| crystal | space group | method | result | experimental value |
|---|---|---|---|---|
| calcium tungsten oxide | I4₁/a | HSEsol | highest zone-center phonon frequency with LO-TO splitting 957 1/cm | - |
| perovskite KCoF3 | Pm-3m | revPBE+D3 | unit cell dimension a 4.123 Å | a = 4.071 Å (cubic perovskite, X-ray diffraction) |
| hexagonal vanadium diboride | - | r²SCAN | cell volume per atom 7.8 Å³/atom | volume 7.93 Å³/atom (295 K, diffraction) |
| dimolybdenum carbide | Pbcn | LAK | unit cell dimension a 4.760 Å; unit-cell parameter b 6.106 Å; c-axis lattice parameter 5.250 Å | a = 4.731 Å (powder XRD, on the paper's own axes) |
| alpha-gadolinium dicarbide | - | RPBE | unit cell dimension a 3.781 Å; c-axis lattice parameter 6.309 Å | a = 3.718, c = 6.275 Å (α, tetragonal CaC2 type) |
| Li₂In₂SiS₆ | Cc | RPBE | unit cell dimension a 12.466 Å; unit-cell parameter b 7.320 Å; c-axis lattice parameter 12.460 Å; angle between the a and c axes 109.67 deg | a = 12.074, b = 7.022, c = 12.08 Å (single crystal, 296 K, single-crystal diffraction, on the paper's own axes) |
| calcite-type GaBO3 | R-3c | vdW-DF2 | ΔEf -2.27 eV per atom | - |
| rock-salt NaCl | Fm-3m | B3LYP | unit cell dimension a 5.696 Å | a = 5.63 Å (NaCl type, 298 K) |